Formula, Space group, System, measured, Theory, Remark, Result
Ag2GeS3, Cc, -, "Ag2GeS3 (Cmc21): band gap = 2.04 eV (powder, UV-vis diffuse reflectance)", MN15, -, computed electronic band gap 3.11 eV
Mo3Co2NiSi3, P3m1, -, -, r2SCAN+rVV10, -, formation energy per atom 0.07 eV per atom
HoFe3Au2, P6/mmm, lattice fixed to that of HoFe3Cu2, -, DFT-PBEsol, -, net magnetization 1.57 μB/atom
Na2ScRuO6, P4/mmm, "P4/mmm-type order, 33% pairs of dissimilar atoms", -, vdW-DF, -, net magnetization 0.00 μB/atom
Ni2Al3, P6_3/mmc, P = 6 GPa, -, DFT-r2SCAN, -, DOS near E_F (about ±0.2 eV) 0.422 states/eV per atom
YCuHf2N4, Cmcm, -, -, DFT-PBEsol, doubtful: the gap is so narrow that the bands may be crossed or inverted, computed lowest direct band-gap energy E_dir 0.330 eV
Ca2Au5Al2, P4/mmm, +0.5% (100) biaxial strain, -, DFT-PBEsol, doubtful, DOS near E_F (about ±0.2 eV) 0.416 states/eV per atom
cotunnite (PbCl2), Pnma, -, "band gap = 4.86 eV (orthorhombic, 5 K, from n=1 and n=2 excitons, assumed hydrogenic, exciton series)", DFT-HSE06, -, computed lowest direct band-gap energy E_dir 4.997 eV
TaWCo3Al3, Pmm2, -, -, v2-sregTM, -, net magnetization 0.34 μB/atom
Pb2ZrSnO6, P4mm, -, -, HSEsol, -, computed lowest direct band-gap energy E_dir 3.662 eV
ordered Mg0.8Zn0.2S, R3m, -0.75% [11-20] uniaxial strain, -, DFT-PBEsol, -, electron effective mass 0.23 m0
FeCo3, I4/mmm, -, -, r2SCAN+rVV10, -, formation energy per atom -0.02 eV per atom
Ag5Al2, C2/c, -, -, PET-OMAD-S (machine-learned potential), without LO-TO splitting, ω_max(Γ) 255 cm-1
Hf2Ta3Si4, P2_1/c, -, -, optB88-vdW, -, DOS near E_F (about ±0.4 eV) 0.342 states/eV per atom
Y4AgAl3, Pmm2, -, -, PET-OMat-S (machine-learned potential), -, lowest zone-centre optic mode frequency (negative when imaginary) 47.93 cm-1
SrPb2Se3, Immm, -, -, DFT-HSE06, -, computed lowest direct band-gap energy E_dir 1.952 eV
LuAsSb, P4/nmm, lattice fixed to that of CeAsSb, -, DFT-PBEsol, -, avg. NN distance r_NN 2.867 Å; mean distance d_avg of the 9 nearest atoms from the Lu site 3.137 Å
TiSiC2, P63mc, +0.75% uniaxial strain along [11-20], -, DFT-r2SCAN, doubtful, harmonic mean of the directional hole effective masses 1.519 m0
Cd5HgS3Te3, Cm, +1.6% (001) biaxial strain, -, DFT-PBEsol, -, computed electronic band gap 0.26 eV
ZnZrPd2, P6_3/mmc, -, -, DFT (LDA), -, volume 16.1 Å³/atom
HgZn4Te5, R3m, +2% uniaxial strain along [0001], -, WC, -, computed lowest direct band-gap energy E_dir 0.364 eV
TiVCSi, P-3m1, -0.8% uniaxial strain along [0001], -, AM05, -, volume 11.7 Å³/atom
Ga2S2Te, Immm, -, -, WC, without LO-TO splitting, ω_max(Γ) 296 cm-1
Y3Au2Cu3, P-62m, -, -, DFT-r2SCAN, -, calculated density 8.632 g/cm³; avg. NN distance r_NN 2.772 Å; cell length a 6.868 Å; c 4.008 Å; mean distance d_avg of the 12 nearest atoms from the Cu site 3.132 Å